DFT results

| Formula | Space group | System | Method | Calculated band gap by DD-RSH-CAM [eV] | observed |
|---|---|---|---|---|---|
| As3HO6 | P2_1/c, No. 14 | - | DD-RSH-CAM | 7.54 | - |
| double perovskite O6SbSr2Y | - | - | DD-RSH-CAM | 7.40 | - |
| NaC5H2O5N3·2H2O | P-1, No. 2 | - | DD-RSH-CAM | 5.52 | - |
| HgMg4S5 | R3m, No. 160 | - | DD-RSH-CAM | 3.16 | - |
| Al3N5Sr3 | P-1, No. 2 | - | DD-RSH-CAM | 3.97 | - |
| HgSnF6 | R-3 | - | DD-RSH-CAM | 7.98 | - |
| rock salt magnesium selenide | Fm-3m, No. 225 | - | DD-RSH-CAM | 3.10 | MgSe (zincblende, F-43m): band gap = 4.0 eV |
| Ba3In2O6 | I4/mmm, No. 139 | against: water | DD-RSH-CAM | 3.15 | band gap = 2.8 eV (tetragonal, powder) |
| ZnBeSi2N4 | Pc | - | DD-RSH-CAM | 6.86 | - |
| Bi2In4S9 | P2_1/m, No. 11 | - | DD-RSH-CAM | 2.66 | - |
| MgAl2GeN4 | I-42m | - | DD-RSH-CAM | 5.49 | - |
| CuAu-ordered AsGa2P | P-4m2, No. 115 | against: water | DD-RSH-CAM | 1.91 | AsGa2P (alloy, F-43m): band gap = 2.0 eV (300 K) |
| C2MgO6Tl2 | R-3m, No. 166 | - | DD-RSH-CAM | 5.76 | - |
| sodalite-type tetracalcium trialuminate | - | atoms: as cut | DD-RSH-CAM | 7.98 | - |
| LaN5Si3 | P2_12_12_1, No. 19 | - | DD-RSH-CAM | 5.40 | optical gap = 4.5 eV (as the onset of absorption, at an unstated temperature, by diffuse reflectance) |
| Ca5CdO6 | C2/m, No. 12 | - | DD-RSH-CAM | 6.09 | - |